DFT results

r²SCAN+U predicts that hexagonal Cs$_4$Cu$_6$O$_5$ (space group P-62c) has an energy of formation of -1.0 eV/atom.
Boltzmann equation in r²SCAN gives Cs2PbGe (space group I-4c2) (temperature: 300) a mean width of the phonons, as a share of their frequency, at 300 K by the Boltzmann equation in r2SCAN of 8.83 %.
r2SCAN meta-GGA predicts that LiAs3O8 (space group Cmmm) has an energy of formation of -1.3 eV/atom.
r²SCAN+rVV10 predicts that CuCrSnS3 (space group Pnma) has a shear modulus of 33 GPa and a Young's modulus of 81 GPa.
r²SCAN, with independent particles gives orthorhombic Hf$_4$Sb$_5$Te$_3$ (space group Pmm2) a film's extinction coefficient k at 365 nm of 2.52 and a film's refractive index n at 365 nm of 3.27.
r2SCAN meta-GGA predicts that a (102)-oriented tetragonal BaFe$_2$Sb$_2$ surface (space group I4/mmm) has a surface energy of 0.6 J/m2.
r²SCAN, quasi-harmonic to first order predicts that tetragonal Ni$_3$Sb (space group I4/mmm) has a mean linear thermal expansion at 300 K by r2SCAN of 13.4 10⁻⁶/K, a mean linear thermal expansion from 300 to 1000 K by r2SCAN of 14.0 10⁻⁶/K, a mean Grüneisen parameter at 300 K by r2SCAN of 2.26 and a thermal pressure coefficient at 300 K by r2SCAN of 7.11 MPa/K.
r2SCAN meta-GGA predicts that monoclinic GdCr$_2$SbO$_6$ (space group Pc) has a net moment of 0.7 μB/atom.
r²SCAN+rVV10 gives hexagonal Hf$_3$ZrBe$_2$Ge$_2$Te$_2$ (space group P-6m2) a shear modulus of 91 GPa and a Young's modulus of 221 GPa.
r²SCAN+rVV10 predicts that Rb2Mg3Te4 (space group Ibam) has a bulk modulus of 20 GPa.
r²SCAN+D4, for the best-conducting or the mean polarisation gives triclinic Lu$_2$Hg$_9$Ge$_4$F$_{24}$ (space group P-1) (wavelength: 633, thickness: 10) an energy of the lowest plasmon for the best-conducting or the mean polarisation of 4.29 eV.
r²SCAN, Reuss's bound at 300 K predicts that epsilon-Cu$_3$Sn (space group Pmmn) has a Reuss bulk modulus at 300 K by r2SCAN of 111.9 GPa. When Cu3Sn (Pmmn) is measured, the bulk modulus is 113.8 GPa (ultrasonic pulse-echo).
r²SCANh, of the electrons alone, at long wavelengths gives LiAlTiO4 (space group Imma) a birefringence of 0.308 and a refractive index of 1.936.
r2SCAN meta-GGA gives the (10-11) surface of Tl3TeO6 (space group R3) (remark: perhaps lowered by a distortion) a surface energy of 0.4 J/m2.
HSE06 hybrid DFT predicts that trigonal SnGeSi$_4$ (space group P-3m1) (temperature: 300) has a lattice thermal conductivity along c at 300 K by the Boltzmann equation in HSE06 of 15.71 W/(m K).
G0W0@r²SCAN, with spin-orbit coupling where it matters, averaged at 300 K, over all directions gives ilmenite-type LiAsO3 (space group R-3) a mean hole mass by G0W0 of 4.50 mₑ.
r2SCAN meta-GGA gives a (331)-oriented cubic MnCo$_3$ surface (space group Fm-3m) a work function of 4.5 eV.
r2SCAN meta-GGA gives LiAlSi2O6 (space group C2/c) a net moment of 0.0 μB/atom.
r2SCAN meta-GGA gives monoclinic YSc$_2$Zr$_2$N$_5$ (space group C2/m) a calculated band gap of 0.0 eV.
r2SCAN meta-GGA gives tetragonal BaSrLa$_2$O$_4$ (space group P4/mmm) a density of 6.55 g/cm³, an energy above competing phases of 170 meV/atom, a cohesive energy of 5.76 eV/atom and a states at Fermi level of 0.29 per eV per atom.
r²SCAN+U predicts that monoclinic Cu$_3$Ti$_2$O$_6$ (space group C2/m) has a shear modulus of 28 GPa and a Young's modulus of 73 GPa.
r²SCAN with the gap of HSE06, with independent particles predicts that tetragonal MgZn$_4$Be$_3$Te$_8$ (space group P-4) has a highest principal refractive index at 633 nm of 2.79.
r2SCAN meta-GGA predicts that Na2YScSe4 (space group R-3m) has a bulk modulus of 44 GPa.
r2SCAN meta-GGA predicts that Mg3Cu2H (space group I4/mmm) has a volume of 14 Å³/atom.